DFT results

When GeSi₃ (space group P-6m2, no. 187) (+0.75% equibiaxial strain in (11-20)) is calculated with Tersoff (force field), the frequency of the lowest Γ-point optical mode (negative values denote imaginary frequencies) is 86.74 cm⁻¹.
When SnSi₄C₅ (space group I-4, no. 82) (pressure: 12 GPa) is calculated with GFN1-xTB (tight binding), the cell volume per atom is 11 Å³/atom.
In the lab, BiNa3 (P63/mmc) shows a formation enthalpy of -190.5 kJ/mol. When hexagonal BiNa₃ (space group P6₃/mmc, no. 194) is calculated with DFT (PBE), the ΔH_f is -0.3 eV per atom.
We ran SevenNet-l3i5 (machine-learned potential) on SnSi₃O₈ (space group C2, no. 5) and found that its bulk modulus is 11 GPa.
We ran DFT (PBE) on CuAl (space group P6₃/mmc, no. 194) (using the SnCu cell parameters) and found that its density of electronic states g(E) within roughly 0.2 eV on either side of the Fermi level is 0.533 states/eV per atom, its average Fermi velocity is 8.734 10⁵ m/s, its Drude plasma energy ħω_p averaged over directions is 8.258 eV, its Drude ħω_p (ab-plane component) is 8.359 eV, its orientation-averaged ρλ product is 7.340 10⁻¹⁶ Ω m² and its resistivity–mean free path product in the basal plane is 7.515 10⁻¹⁶ Ω m².
When Co4N (space group Pm-3m) (on the lattice of Mn4N) is calculated with PW91, the net magnetization is 1.3 Bohr magnetons per atom.
We ran DFT (PBE) on smithsonite (ZnCO₃) (+3% equibiaxial strain in (10-10)) and found that its calculated band gap is 3.3 eV.
When ScInGa2N4 (space group Pm) (+4.5% uniaxial strain along [100]) is calculated with DFT (PBE), the frequency of the lowest Γ-point optical mode (negative values denote imaginary frequencies) is 99.87 cm⁻¹.
When PtBe₁₂ (space group I4/mmm, no. 139) (+0.75% uniaxial deformation along [001]) is calculated with DFT (PBE), the cell volume per atom is 8 Å³/atom.
Measurements on MgTiO3 (R-3) find a volume of 10.25 Å³/atom (diffraction). We ran DFT (PBE) on geikielite (MgTiO3) (space group R-3) and found that its cell volume per atom is 11 Å³/atom.
We ran MACE-MPA-0 (machine-learned potential) on GaIn₄Sb₅ (space group R3m, no. 160) and found that its ΔH_f is -0.1 eV per atom.
We ran LAK on Tl₆ClBr₅ (space group C2/m, no. 12) (remark: doubtful: it includes the strain energy of another functional's geometry) and found that its ΔH_f is -1.2 eV per atom.
When Ni₃PdCo₂Fe₂ (space group Pmm2, no. 25) is calculated with MACE-MPA-0 (machine-learned potential), the ΔH_f is 0.0 eV per atom.
We ran r2SCAN meta-GGA on Bi₂LiNaO₆ (space group Cmmm, no. 65) (using the NaLiNb₂O₆ cell parameters) and found that its calculated band gap is 0.3 eV.
When SiC (space group P63/mmc) is calculated with DFT (PBE), the density of electronic states g(E) within roughly 0.2 eV on either side of the Fermi level is 0.115 states/eV per atom and the structural energy difference relative to the R3m form is 783.8 meV per atom.
When hcp La (space group P6₃/mmc, no. 194) is calculated with DFT-LDA, the density of electronic states g(E) within roughly 0.2 eV on either side of the Fermi level is 1.735 states/eV per atom and the average Fermi velocity is 3.865 10⁵ m/s.
In experiments on TaYO4 (P2/c), the Young's modulus is 182 GPa (film, nanoindentation). We ran DFT (PBEsol) on TaYO₄ (space group Cmmm, no. 65) and found that its harmonic mean of the directional hole effective masses is 2.303 m0, its G_Hill is 80.06 GPa, its polycrystalline Young's modulus (Hill) is 210.1 GPa, its polycrystalline Poisson's ratio ν (Hill average) is 0.312 and its longitudinal sound velocity v_l (polycrystalline) is 6.453 km s⁻¹.
When TiZrPb₂O₆ (space group R3m, no. 160) is calculated with BLYP, the cell volume per atom is 14 Å³/atom.
In the lab, InP (F-43m) shows a volume of 25.41 Å³/atom (diffraction). We ran optB88-vdW on wurtzite InP (space group P6₃mc, no. 186) and found that its cell volume per atom is 26 Å³/atom.
When Cs2AgGaCl6 (space group P-3m1) (+2.4% uniaxial strain along [0001]) is calculated with SevenNet-l3i5+D3(BJ) (machine-learned potential), the cell volume per atom is 30 Å³/atom.
When ZrBaS₃ (space group P6₃/mmc, no. 194) is calculated with r²SCAN+SOC (remark: doubtful: the gap is so narrow that the bands may be inverted), the harmonic mean of the directional hole effective masses is 1.355 m0.
When Ga2PAs (space group P3m1) is calculated with r2SCAN meta-GGA, the harmonic mean of the directional hole effective masses is 0.187 m0.
We ran PET-MAD-S 1.6+D3(BJ) (machine-learned potential) on Bi₂Sb₄Se₂Te₇ (space group Cm, no. 8) (+3% equibiaxial strain in (100)) and found that its energy relative to the unstrained structure is 9.276 meV per atom and its mean in-plane normal stress in the tension-positive convention is 1.373 GPa.
When Sn4Pt (Ccce) is measured, the volume is 23.39 Å³/atom (diffraction). When Sn₄Pt (space group Ccce, no. 68) is calculated with PET-MAD-S 1.6 (machine-learned potential), the cell volume per atom is 24 Å³/atom.
We ran PET-OMAD-S (machine-learned potential) on AlGa₇P₃As₅ (space group Cm, no. 8) and found that its frequency of the lowest Γ-point optical mode (negative values denote imaginary frequencies) is 47.28 cm⁻¹.
When In2Ga2AlP5 (space group C222) is calculated with HSE06 hybrid DFT, the calculated band gap is 2.2 eV.
When MgS₂ (space group R-3m, no. 166) (starting from the C2/m structure) is calculated with PBE+D3(BJ), the cell volume per atom is 21 Å³/atom.
We ran r2SCAN meta-GGA on a sheet of NbSe2 and found that its work function is 5.7 eV.
We ran HSE06@PBE on CdSnCs₂I₆ (space group P4/m, no. 83) (-0.75% equibiaxial strain in (100)) and found that its calculated min. direct gap is 2.058 eV.
When ilmenite-type SnMnO₃ (space group R-3, no. 148) is calculated with mBJ, the largest single-site spin moment (m_max) is 4.533 μ_B.
We ran DFT (PBEsol) on Hf₂Dy₂O₇ pyrochlore (+0.5% uniaxial deformation along [110]) and found that its crystal density is 9.348 g/cm3, its nearest-neighbor distance averaged over all atoms is 2.109 Å, its shortest bond length from O to its first coordination sphere is 2.053 Å, its maximum first-shell O–neighbour separation r_max is 2.257 Å and its mean transverse strain ε_trans is -0.128 %.
When AlY₃N₄ (space group R-3m, no. 166) (using the Y₃ScN₄ cell parameters) is calculated with SevenNet-0 (machine-learned potential), the bulk modulus is 136 GPa.